[r2SCAN meta-GGA] CoV₃ [Pm3̄n], Hf replacing vanadium, 1 in 24: substitution energy E_sub = 0.94 eV
[r2SCAN meta-GGA] Ti4Ag2Al9Fe [Cm], far pair: shortest Fe···Fe pair distance d_min = 4.846 angstrom
[HISS] MgS₂Zn (110) surface [I4̄2d], 7.8 Å film: ionization potential = 7.38 eV
[vdW-DF-cx] Au₂GaMg (101̄0) surface [P6₃/mmc], 3.8 Å film: electron work function = 4.12 eV
[PET-MAD-S 1.6 (machine-learned potential)] Cu₅Si [P6̄2m], neutral vacancy on the Cu sublattice (next to 10 Cu and 2 Si), 36-atom cell, Si-rich: formation energy = 0.83 eV
[DFT-LDA] AsTe₂Tl [R3m] (remark: doubtful: it includes the strain energy of another functional's geometry): enthalpy of formation = -0.06 eV/atom
[sX-LDA] SrP2 [P21/c]: computed energy band gap = 0.87 eV; vs measured: band gap = 1.3 eV (UV-vis spectroscopy)
[HISS] Sc2Pd3Sn2 [R3m], (11-20) surface, 11.3 Å film (remark: doubtful: it includes the strain energy of another functional's geometry): surface energy = 1.33 J/m^2
[SCAN+rVV10] CsPSSe₂ [Immm]: computed direct band gap = 1.710 eV
[HSE06 hybrid DFT] Ba₂SiSnZn₂ [P6̄m2]: mean density of states in a window of roughly ±0.4 eV centred on E_F = 0.261 states/eV per atom
[HSE06 hybrid DFT] IrLaP₂Ru (100) surface [P4/nmm], 8.4 Å film: mean density of states in a window of roughly ±0.2 eV centred on E_F = 0.418 states/eV per atom
[PET-OMAD-S (machine-learned potential)] Ca₂Pd₃Sc [P4/mmm]: shear modulus (VRH average) = 26.37 GPa, Hill-averaged Young's modulus = 70.21 GPa, elastic stiffness constant C11 = 94.28 GPa, elastic stiffness constant C12 = 61.92 GPa, elastic stiffness constant C13 = 51.61 GPa, elastic stiffness constant C33 = 105.7 GPa
[r2SCAN meta-GGA] Sb3AsN4O4 [P1]: direction-averaged hole mass m_h (harmonic mean) = 2.415 m_0, shear modulus (VRH average) = 13.52 GPa, Hill-averaged Young's modulus = 34.80 GPa, ΔH_mix relative to SbNO (Cc) and AsNO (Cc) = -0.831 meV/atom, Poisson's ratio from the Hill-averaged bulk and shear moduli = 0.287, longitudinal acoustic velocity (polycrystalline average) = 3.302 km s⁻¹
[DFT (PBEsol)] LaSnZr₂ (001) surface [Cmcm], 6.6 Å film: ⟨d_NN⟩ = 3.046 angstrom, distance between the top and bottom atomic planes of the slab = 4.545 angstrom, minimum distance between any two atoms = 2.939 angstrom
[vdW-DF3-opt1] GeHgK₂Se₄ (100) surface [I4̄2m], 4.0 Å film: computed energy band gap = 1.76 eV
[r2SCAN meta-GGA] AlGa₇N₆P₂ [P3m1], S replacing P (next to 1 Al and 3 Ga), 1 in 8: lattice constant a = 3.328 angstrom, c-axis lattice parameter = 22.10 angstrom, average distance from the dopant site to its 4 nearest neighbors = 2.313 angstrom, volumetric strain based on volume per atom = 0.253 %